hexagonal Bi$_2$Ge$_2$Te$_5$ (space group No. 164) by r2SCAN+rVV10 -> enthalpy of formation -0.15 eV per atom [expt.: formation enthalpy -210 kJ/mol (powder, 298 K, EMF of concentration cells)]
tetragonal Zn$_2$SiSe$_4$ (space group No. 121) by r²SCAN -> compression modulus 43 GPa
rhombohedral LaMg$_2$Au$_4$Al (space group No. 166) by r²SCAN -> ε$_2$^inter(3 eV) 8.1, ε$_2$^inter(5 eV) 5.0
monoclinic Tl$_2$LaPuSe$_4$ (space group No. 10) by r2SCAN+rVV10 -> average Bader charge of Tl 0.56 e, average Bader charge of La 1.82 e, average Bader charge of Pu 1.72 e, average Bader charge of Se -1.17 e
tetragonal Mg$_3$Au$_4$In (space group No. 123) by r²SCAN -> avg. Im ε$_{inter}$ for λ from 800 to 2500 nm 42
orthorhombic CsGaCrF$_6$ (space group No. 74) by HSE06 -> largest absolute integrated magnetization in any Cr atomic sphere 3.15 μB
orthorhombic TaFeP (space group No. 62), Mössbauer hyperfine parameters of 57Fe by r²SCAN -> Fe isomer shift δ (vs. α-Fe) 0.22 mm/s, iron quadrupole splitting Δ 0.37 mm/s, main component V$_{zz}$ of the EFG tensor at Fe 2.01 ×10²¹ V/m², η$_Q$(Fe) 0.81
La5RuAg (space group C2/c) by r²SCAN -> free-carrier plasma frequency 1.99 eV, Fermi velocity v$_F$ (rms) 2.38 ×10⁵ m/s, ρλ 31.5 ×10⁻¹⁶ Ω m², plasma frequency along the direction where it is lowest 1.65 eV, largest intraband plasma frequency 2.25 eV, resistivity scaling figure of merit ρλ for the best axis 24.3 ×10⁻¹⁶ Ω m²
CaICl (space group Pnma) by r2SCAN+rVV10 -> main component V$_{zz}$ of the EFG tensor at Ca 0.99 ×10²¹ V/m², η$_Q$(Ca) 0.18, size of the Ca NMR quadrupolar coupling C$_Q$ 0.976 MHz, frequency of the uppermost Ca NQR line 0.208 MHz, main component V$_{zz}$ of the EFG tensor at I 1.99 ×10²¹ V/m², η$_Q$(I) 0.50
orthorhombic CuInNpSe$_3$ (space group No. 63) by r2SCAN+rVV10 shifted to the HSE06 gap -> calculated onset energy in excess of the band gap E$_g$ 0.25 eV, E$_{onset}$ (direct absorption, α = 10/μm) 1.71 eV, absorption coefficient at 589 nm from direct transitions 21 per μm, ideal solar conversion efficiency of a 0.5 micron thick PV cell without phonon-assisted absorption 23.1 %
tetragonal InGeSbO$_6$ (space group No. 102) by r²SCAN -> E(VB) − E(VB−1) 0.29 eV
hexagonal EuCuBi (space group No. 194) by r2SCAN+rVV10 -> compression modulus 51 GPa
rhombohedral CaYAsSe (space group No. 160) by r2SCAN+rVV10 -> average Bader charge of Ca 1.46 e, average Bader charge of Y 1.88 e, average Bader charge of As -1.87 e, average Bader charge of Se -1.47 e
VO2F (space group Pnma) by r2SCAN+rVV10 -> mean V Bader volume 6.7 Å3, mean O Bader volume 13.1 Å3, mean F Bader volume 14.0 Å3
cubic Rb$_2$AgPdF$_6$ (space group No. 225) by r²SCAN -> reflectance dip wavelength 740 nm, R$_{min}$ at the reflectivity dip 5 %
SrMgZn2In2 (space group P-3m1) by r²SCAN -> reflectance at 450 nm 67 %, reflectance at 550 nm 64 %, reflectance at 633 nm 62 %, reflectance at 650 nm 62 %
monoclinic Ta$_4$V$_2$C$_3$As$_3$ (space group No. 15) by r²SCAN -> C$_{46}$ 0.2 GPa
rhombohedral La$_8$Sb$_3$PTe$_4$ (space group No. 166) by r2SCAN+rVV10 -> V/N 33.4 Å³ per atom
orthorhombic Hf$_2$NiN (space group No. 63) by r²SCAN -> Hf 5d contribution to N(E$_F$) in states per eV per Hf atom 0.65, Ni 3d contribution to N(E$_F$) in states per eV per Ni atom 0.36, N 2p contribution to N(E$_F$) in states per eV per N atom 0.12
PbGa2Br8 (space group C2/m) by r2SCAN+rVV10 -> m$_h$* (12° from a*) 2.0 m0, b-axis hole effective mass 5.0 m0, hole eff. mass (12° from c) 7.1 m0
orthorhombic BaAgScSe$_3$ (space group No. 63) by r2SCAN+rVV10 -> m$_h$* (∥ a) 0.32 m0, hole effective mass along [001] 0.85 m0, b-axis hole effective mass 1.4 m0
Ni6GeSi (space group P4/mmm) by r²SCAN -> bare conduction-electron plasma energy E$_p$ 5.00 eV, smallest principal Drude plasma energy ħω_p 4.18 eV, energy of the lowest plasmon mode 19.18 eV, quasi-static Q$_{LSPR}$ (−ε$_1$/ε$_2$) at 633 nm 0.49, solar absorptivity of the opaque material 36 %, luminous transmittance of a 10 nm thick film 28 %
Sr2PtZn6 (space group P-3m1) by r²SCAN -> CIELAB lightness 87, CIE 1976 a* coordinate -2, CIELAB b* 4, CIELAB chroma 4
ZrPd5 (space group C2/m) by r²SCAN -> CIELAB lightness 80, CIE 1976 a* coordinate 0.00, CIELAB b* -1, CIELAB chroma 1
hexagonal EuAu$_3$(CN)$_6$·3H$_2$O (space group No. 193) by r2SCAN+rVV10 -> μ$_{0M}$ 0.22 T, spin polarization ratio at the Fermi level 67 %
monoclinic PdCuAg$_4$ (space group No. 12) by r²SCAN -> ε$_2$^inter(0.5 eV) 16, ε$_2$^inter(0.75 eV) 5.2, ε$_2$^inter(1 eV) 2.9, ε$_2$^inter(1.25 eV) 2.6, ε$_2$^inter(1.5 eV) 4.9, ε$_2$^inter(2 eV) 8.2
monoclinic BaBiBS$_4$ (space group No. 11) by r2SCAN shifted to the HSE06 gap + spin-orbit coupling -> refractive index at 589 nm approximately along c* 3.13, refractive index along the b axis at 589 nm 3.34, refractive index at 589 nm in a direction 3° from the a axis 3.35
monoclinic CuAuSe$_4$ (space group No. 11) by GW (G₀W₀@HSE06) -> quasiparticle weight at the valence band maximum 0.75, renormalisation factor Z at the conduction-band minimum 0.77
tetragonal SrLa$_2$SnN (space group No. 123) by r2SCAN+rVV10 -> reflectance at 450 nm 45 %, reflectance at 550 nm 38 %, reflectance at 633 nm 37 %, reflectance at 650 nm 37 %
triclinic Li$_2$Mn$_2$OF$_6$ (space group No. 2) by r2SCAN+U shifted to the HSE06 gap -> refractive index n (λ → ∞) 1.63, optical dielectric constant 2.66, refractive index at a wavelength of 589 nm 1.66, optical birefringence (λ → ∞) 0.135, Δn at 589 nm 0.153, V-number 27
monoclinic KGeVTe$_3$ (space group No. 11) by r2SCAN+rVV10 -> absolute value of the spin moment μ$_S$ at the V site (SOC included) 2.10 μB, net spin moment μ$_S$ from a spin-orbit calculation 2.03 μB per formula unit
cubic Mo$_3$Ru$_2$N (space group No. 213) by r²SCAN -> Mo 4d contribution to N(E$_F$) in states per eV per Mo atom 1.00, Ru 4d contribution to N(E$_F$) in states per eV per Ru atom 1.12, N 2p contribution to N(E$_F$) in states per eV per N atom 0.15